Computed values

defect chalcopyrite zinc indium selenide, under biaxial strain of +0.75% in the (001) plane | DFT (PBEsol) | calculated band gap: 0.94 eV; vs measured: unstrained ZnIn2Se4 (defect chalcopyrite, I-4): band gap 1.82 eV (298 K)
hcp palladium | DFT-LDA | atomic volume: 14.3 Å³/atom; vs measured: Pd (Fm-3m): volume 14.75 Å³/atom (diffraction)
FeCo₇ in #69 | DFT (PBE) | atomic volume: 11.0 Å³/atom
Li₂AgSn in #216 | DFT (PBEsol) | density of states within about 0.2 eV of the Fermi energy: 0.260 states/eV per atom | average electron speed at the Fermi level: 10.21 10⁵ m/s | free-carrier plasma energy averaged over all directions: 6.579 eV | product of resistivity and electron mean free path, averaged over directions: 11.96 10⁻¹⁶ Ω m²
Ga₄P₃N in #215 | DFT (PBEsol) (remark: doubtful) | density of states within about 0.2 eV of the Fermi energy: 0.027 states/eV per atom
BN in F-43m, -1.2% uniaxial strain along [110] | MACE-MPA-0+D3(BJ) (machine-learned potential) (remark: without LO-TO splitting) | ω_max(Γ): 1004 cm⁻¹; vs measured: unstrained BN (zinc blende (cubic), F-43m): highest zone-centre phonon 1056 cm⁻¹ (Raman scattering)
CdS in P63mc, on the lattice of CdSe | hybrid DFT (HSE06) | calculated direct band gap: 1.600 eV; vs measured: unstrained CdS (P63mc): band gap 2.4 eV (295 K)
Sr₂ZrNbO₆ in #123 | DFT (PBEsol) | E_f: -3.15 eV/atom
indium bismuthide (InBi) in #129, uniaxially strained by -1.2% along [001] | DFT (PBE) | lowest zone-center optical phonon frequency (negative if imaginary): 41.69 cm⁻¹
InAlAsBi in #25 | r²SCAN0 | calculated band gap: 0.39 eV
SrPbHf₂Se₆ in #38 | DFT (PBEsol) | mass density: 7.090 g cm⁻³ | mean nearest-neighbour distance: 2.703 Å | cell parameter a: 5.286 Å | b: 9.995 Å | lattice parameter c: 9.980 Å | mean distance between the selenium site and the 2 closest atoms: 2.628 Å
BiAl₃O₆ in #6 | DFT-LDA (remark: doubtful: it includes the strain energy of another functional's geometry) | E_f: -2.58 eV/atom